Simulation summary

* HgZnSeTe (P3m1): PBE+D3(BJ) average volume per atom 28.9 Å^3/atom
* MoTiTe4 (#187): rev-vdW-DF2 average volume per atom 26.1 Å^3/atom
* SnSrN2 (#129), at 20 GPa: r2SCAN average volume per atom 14.5 Å^3/atom
* PdPtSe2S2 (#14), -0.8% biaxial strain in the (001) plane: LDA (remark: doubtful: the k-points may have missed a band edge, or a crossing of bands) effective mass of electrons 0.61 m₀
* VTiSi4 (#38), +2.4% biaxial strain in the (010) plane: PBE D(E) averaged from about 0.2 eV below to about 0.2 eV above E_F 0.513 states/eV per atom
* HfZrSiGe (Pm), +2% biaxial strain in the (001) plane: PBEsol D(E) averaged from about 0.2 eV below to about 0.2 eV above E_F 0.294 states/eV per atom, E(ε) − E(0) 10.24 meV per atom, average in-plane normal stress (+ tensile, − compressive) 4.779 GPa
* BaSrHf2O6 (P4/mmm): PBE0@PBE calculated electronic band gap 6.16 eV
* thiospinel V2CuS4, at 1.5 GPa: LDA total magnetic moment per atom 0.36 μB/atom
* cubic ZnS: PBE0@PBE calculated minimum direct energy gap 4.139 eV [experiment: band gap 3.66 eV (β)]
* Sn2GeSi3N8 (#6): GLLB-SC effective mass of electrons 0.35 m₀
* InSc3O6 (Cm): vdW-DF2 formation enthalpy -3.29 eV/atom
* MoTiK2O6 (#38): r2SCAN effective mass of electrons 1.26 m₀
* TiWO4 (#65), +2% biaxial strain in the (010) plane, other dimensions held: revPBE N(E_F) 0.717 states/eV per atom, E(ε) − E(0) 17.01 meV per atom, average in-plane normal stress (+ tensile, − compressive) 10.77 GPa
* ordered ZnS0.5Se0.5 (#156), +1.5% biaxial strain in the (0001) plane: Stillinger-Weber (force field) average volume per atom 21.8 Å^3/atom
* CrTaS4 (Cmmm): PBEsol D(E) averaged from about 0.2 eV below to about 0.2 eV above E_F 0.414 states/eV per atom, spin polarisation in the vicinity of the Fermi level 38.83 %, largest single-site spin moment (m_max) 2.396 μB
* ordered Si1.5Ge0.5C (#156): r2SCAN D(E) averaged from about 0.2 eV below to about 0.2 eV above E_F 0.159 states/eV per atom
* TaInN2O (#12): PBEsol ⟨d_NN⟩ (In site, 4-fold coordination) 2.263 Å
* ordered Sn0.25Ge0.75O2 (#3), +1% uniaxial strain along [001]: PBEsol calculated electronic band gap 1.52 eV
* ordered Si0.5Sn0.5 (#186): PBEsol (remark: doubtful: the gap is so narrow that the bands may be crossed or inverted) calculated minimum direct energy gap 0.047 eV
* AlScO3 (#155), +2% biaxial strain in the (0001) plane, other dimensions held: PBE E(ε) − E(0) 12.03 meV per atom, average in-plane normal stress (+ tensile, − compressive) 9.322 GPa
* AlGa3B2N6 (#8), at 10 GPa: LDA calculated minimum direct energy gap 3.063 eV
* CuBr (#129), on the lattice of CuI: PBE+D3(BJ) (remark: without LO-TO splitting) highest-frequency Γ mode without LO–TO splitting 146 cm^-1 [experiment: unstrained CuBr (F-43m): highest zone-centre phonon 135 cm⁻¹ (77 K, inelastic neutron scattering)]
* Ga7N2P5 (#160): PBEsol average volume per atom 17.5 Å^3/atom
* ordered Ta0.5Nb0.5P (#44), -1% biaxial strain in the (010) plane: PET-OMat-S (machine-learned potential) frequency of the lowest Γ-point optical mode (negative values denote imaginary frequencies) 158.6 cm^-1